{"formula": "Ti24Li11N36", "sg": "No. 10", "xc": "r²SCAN", "volume [Å³/atom]": 9.8}
{"formula": "ZrNbGe", "sg": "P4/nmm", "xc": "r²SCAN", "volume [Å³/atom]": 18.7}
{"formula": "CuSc2LiRb4P4", "sg": "No. 25", "xc": "r²SCAN+rVV10", "volume [Å³/atom]": 31.2}
{"formula": "Cs2Rh4SiAs3", "sg": "Amm2", "xc": "r²SCAN", "volume [Å³/atom]": 24.1}
{"formula": "Li2GeOSe2", "sg": "No. 36", "xc": "r²SCAN", "volume [Å³/atom]": 19.2}
{"formula": "Se3O4", "sg": "No. 152", "xc": "r²SCAN", "volume [Å³/atom]": 19.9}
{"formula": "mercury selenide", "sg": "No. 164", "experiment": "HgSe (F-43m): volume 27.98 Å³/atom (diffraction)", "xc": "r²SCAN+rVV10", "volume [Å³/atom]": 28.6}
{"formula": "PdRb2H4", "sg": "No. 136", "experiment": "volume 20.60 Å³/atom (diffraction)", "xc": "r²SCAN", "volume [Å³/atom]": 21.1}
{"formula": "bismuth trifluoride", "sg": "No. 194", "experiment": "BiF3 (Fm-3m): volume 12.10 Å³/atom (295 K, diffraction)", "xc": "r²SCAN+D4", "volume [Å³/atom]": 12.1}
{"formula": "ZrCa4N4", "sg": "No. 15", "xc": "r²SCANh", "volume [Å³/atom]": 16.6}
{"formula": "Pb3CsO6", "sg": "No. 63", "xc": "r²SCAN", "volume [Å³/atom]": 22.2}
{"formula": "Ti7Fe13O30", "sg": "No. 1", "xc": "r²SCAN+U", "volume [Å³/atom]": 10.4}
{"formula": "Co3Zr2ScSb3", "sg": "No. 44", "xc": "r²SCAN", "volume [Å³/atom]": 18.6}
{"formula": "Ac2CuO4", "sg": "I4/mmm", "xc": "r²SCAN", "volume [Å³/atom]": 15.8}
{"formula": "MgSeO3·3H2O", "sg": "No. 198", "xc": "r²SCAN", "volume [Å³/atom]": 10.1}
{"formula": "MgCaSrTeO6", "sg": "No. 7", "xc": "r²SCAN", "volume [Å³/atom]": 12.1}
{"formula": "AgScW2O8", "sg": "C2/c", "xc": "r²SCAN", "volume [Å³/atom]": 12.3}
{"formula": "Sc3O4F", "sg": "No. 36", "xc": "r²SCAN", "volume [Å³/atom]": 13.4}
{"formula": "Ag8C31N24S", "sg": "No. 1", "xc": "r²SCAN+D4", "volume [Å³/atom]": 15.2}
{"formula": "Hf2SiN4", "sg": "No. 227", "xc": "PBEsol", "volume [Å³/atom]": 11.4}
{"formula": "ScFeCa2O5", "sg": "No. 26", "xc": "r²SCAN+U", "volume [Å³/atom]": 13.5}
{"formula": "gamma-copper molybdate", "sg": "No. 2", "experiment": "volume 12.68 Å³/atom (diffraction)", "xc": "r²SCAN+U", "volume [Å³/atom]": 12.8}
{"formula": "Th5LaK2O11N", "sg": "No. 11", "xc": "HSE06", "volume [Å³/atom]": 16.3}
{"formula": "Ga2Co", "sg": "No. 123", "xc": "r²SCAN", "volume [Å³/atom]": 14.6}
{"formula": "Bi2CdW4Ti2", "sg": "No. 139", "xc": "r²SCAN", "volume [Å³/atom]": 20.4}
{"formula": "lithium gadolinium molybdate", "sg": "No. 13", "xc": "r²SCAN", "volume [Å³/atom]": 12.3}
{"formula": "hafnium pentatelluride", "sg": "No. 63", "experiment": "volume 32.95 Å³/atom (diffraction)", "xc": "r²SCAN+D4", "volume [Å³/atom]": 34.1}
{"formula": "Sc3CsO5", "sg": "No. 62", "xc": "r²SCAN", "volume [Å³/atom]": 14.4}
{"formula": "AlCd8MgAg15Ge7Se32", "sg": "No. 1", "xc": "HSEsol", "volume [Å³/atom]": 25.7}
{"formula": "mercuric chromate", "sg": "No. 31", "xc": "r²SCAN", "volume [Å³/atom]": 14.7}
{"formula": "Ba2PtGeBN", "sg": "Imm2", "xc": "r²SCAN+rVV10", "volume [Å³/atom]": 23.7}
{"formula": "InMnO4F2", "sg": "No. 67", "xc": "r²SCAN+rVV10", "volume [Å³/atom]": 20.7}